Computed values

At the PBE level, TaSiC2 (space group P3m1) (+0.75% biaxial strain in the (0001) plane) shows a density of states within about 0.2 eV of the Fermi level of 0.207 states/eV per atom, an energy relative to the unstrained cell of 1.654 meV/atom and a mean in-plane stress, positive in tension of 2.958 GPa. At the PBEsol level, Pt2Ru2GeSi3 (space group Pm) (under biaxial strain of +1.5% in the (001) plane) (remark: doubtful) shows a density of states within about 0.2 eV of the Fermi level of 0.154 states/eV per atom. According to PBEsol, Ta2TiVC4 (space group C2/m) has a density of states within about 0.2 eV of the Fermi level of 0.413 states/eV per atom. According to PBE, inverse Heusler Fe2NiSi (at 20 GPa) has a density of states within about 0.2 eV of the Fermi level of 0.982 states/eV per atom, a mean Fermi velocity of 2.787 10⁵ m/s, a spin polarisation near the Fermi level of -49.96 % and a largest spin moment on one atom of 2.403 μB. At the RPBE level, ordered Sn0.5Ge0.25Si0.25 (space group R3m) shows a density of states within about 0.2 eV of the Fermi level of 0.178 states/eV per atom, a mean Fermi velocity of 4.702 10⁵ m/s, a shear modulus (Hill average) of 24.25 GPa, a Young's modulus (Hill average) of 61.13 GPa, an elastic constant C11 of 71.34 GPa and an elastic constant C12 of 29.31 GPa. At the PW91 level, A15 Mo3Ga shows a density of states within about 0.2 eV of the Fermi level of 0.460 states/eV per atom. At the PBE level, CoPd (space group R-3m) (+1.5% [0001] uniaxial strain) shows a density of states within about 0.2 eV of the Fermi level of 1.171 states/eV per atom, a mean Fermi velocity of 3.402 10⁵ m/s, a spin polarisation near the Fermi level of -74.79 %, a largest spin moment on one atom of 1.930 μB, an energy relative to the unstrained cell of 2.554 meV/atom and a uniaxial stress, positive in tension of 4.120 GPa. Experiment gives unstrained Co0.5Pd0.5 (alloy, Fm-3m) an ordered moment of 1.97 μB (for Co, magnetic diffuse neutron scattering). At the r2SCAN+rVV10 level, In2B3N3As2 (space group R3m) (at 3 GPa) (remark: doubtful) shows a density of states within about 0.2 eV of the Fermi level of 0.143 states/eV per atom. At the MS2 level, ordered RuGe0.5Si0.5 (space group Pmn21) shows a density of states within about 0.2 eV of the Fermi level of 0.655 states/eV per atom. At the RPBE level, HfWSe8 (space group P422) shows a density of states within about 0.2 eV of the Fermi level of 0.311 states/eV per atom. According to PBEsol, Ti2CN (space group R-3m) (+3% [1-100] uniaxial strain) has a density of states within about 0.2 eV of the Fermi level of 0.343 states/eV per atom and a mean Fermi velocity of 5.790 10⁵ m/s. According to PBEsol, ReMoO6 (space group P4mm) (+1% [100] uniaxial strain) has a density of states within about 0.2 eV of the Fermi level of 0.165 states/eV per atom, an energy relative to the unstrained cell of 0.865 meV/atom and a uniaxial stress, positive in tension of 2.154 GPa. According to optB88-vdW, 1T-PtSe2 has a density of states within about 0.2 eV of the Fermi level of 0.221 states/eV per atom. At the LDA level, B2 ScAl shows a density of states within about 0.2 eV of the Fermi level of 0.376 states/eV per atom, a mean Fermi velocity of 4.511 10⁵ m/s, a shear modulus (Hill average) of 47.44 GPa, a Young's modulus (Hill average) of 120.3 GPa, an elastic constant C11 of 104.8 GPa and an elastic constant C12 of 77.45 GPa. According to rev-vdW-DF2, InBN2 (space group P-6m2) (in the unit cell of GaBN2) has a density of states within about 0.2 eV of the Fermi level of 0.304 states/eV per atom and a mean Fermi velocity of 2.895 10⁵ m/s. According to WC, Ni6CdAlC2 (space group P4/mmm) has a density of states within about 0.2 eV of the Fermi level of 0.551 states/eV per atom. According to PBE, a 2D sheet of SnZrSe2Te2 (remark: doubtful) has a density of states within about 0.2 eV of the Fermi level of 0.203 states/eV per atom. At the PBEsol level, RuFe6 (space group C2/m) (+1.5% [010] uniaxial strain) shows a density of states within about 0.2 eV of the Fermi level of 0.982 states/eV per atom, a spin polarisation near the Fermi level of 26.04 %, a largest spin moment on one atom of 2.320 μB, an energy relative to the unstrained cell of 1.908 meV/atom and a uniaxial stress, positive in tension of 3.684 GPa. At the PBEsol level, ReSTe (space group R3m) shows a density of states within about 0.2 eV of the Fermi level of 0.812 states/eV per atom and a mean Fermi velocity of 2.923 10⁵ m/s. According to r2SCAN, Pb2ZnTe3 (space group I4/mmm) (at 2 GPa) (remark: doubtful) has a density of states within about 0.2 eV of the Fermi level of 0.064 states/eV per atom. At the LDA level, In2B2P3As (space group Pmm2) (under biaxial strain of +1.5% in the (100) plane) shows a density of states within about 0.2 eV of the Fermi level of 0.171 states/eV per atom. At the optB88-vdW level, Pd2CrNiO4 (space group P2/m) shows a density of states within about 0.2 eV of the Fermi level of 0.561 states/eV per atom, a spin polarisation near the Fermi level of 59.28 % and a largest spin moment on one atom of 2.425 μB. At the LDA level, CaCu5-type YCu5 (-1.5% (0001) biaxial strain, out-of-plane dimension fixed) (remark: doubtful: the average over energy may be far from the value at the Fermi level itself, and can even change the other way) shows a density of states within about 0.2 eV of the Fermi level of 0.530 states/eV per atom. According to PBE, Hf3VN4 (space group Imm2) has a density of states within about 0.2 eV of the Fermi level of 0.428 states/eV per atom. According to PBEsol, rutile VO2 (space group P42/mnm) (+1% biaxial strain in the (001) plane) has a density of states within about 0.2 eV of the Fermi level of 0.526 states/eV per atom, a spin polarisation near the Fermi level of 77.73 %, a largest spin moment on one atom of 1.001 μB, an energy relative to the unstrained cell of 2.488 meV/atom and a mean in-plane stress, positive in tension of 4.361 GPa. At the PBEsol level, rhombohedral Sb (space group R-3m) (under biaxial strain of +2% in the (0001) plane) (remark: doubtful) shows a density of states within about 0.2 eV of the Fermi level of 0.097 states/eV per atom. According to PBEsol, HfNbCN (space group R3m) (-0.5% [0001] uniaxial strain) has a density of states within about 0.2 eV of the Fermi level of 0.325 states/eV per atom, a mean Fermi velocity of 6.831 10⁵ m/s, an energy relative to the unstrained cell of 0.339 meV/atom and a uniaxial stress, positive in tension of -1.899 GPa. According to PBE, BaNiSTe (space group Pmm2) has a density of states within about 0.2 eV of the Fermi level of 0.590 states/eV per atom. At the PBE+D3(BJ) level, KBi2 (space group Fd-3m) (+3.6% biaxial strain in the (001) plane) (remark: doubtful) shows a density of states within about 0.2 eV of the Fermi level of 0.590 states/eV per atom. At the TPSS level, NiSi (space group P63/mmc) (started as NiAs type) shows a density of states within about 0.2 eV of the Fermi level of 0.446 states/eV per atom and a mean Fermi velocity of 6.965 10⁵ m/s. At the PBEsol level, CdBi2 (space group I4122) (remark: doubtful) shows a density of states within about 0.2 eV of the Fermi level of 0.140 states/eV per atom. According to r2SCAN, CsLaTi2S6 (space group P-6m2) has a density of states within about 0.2 eV of the Fermi level of 0.206 states/eV per atom.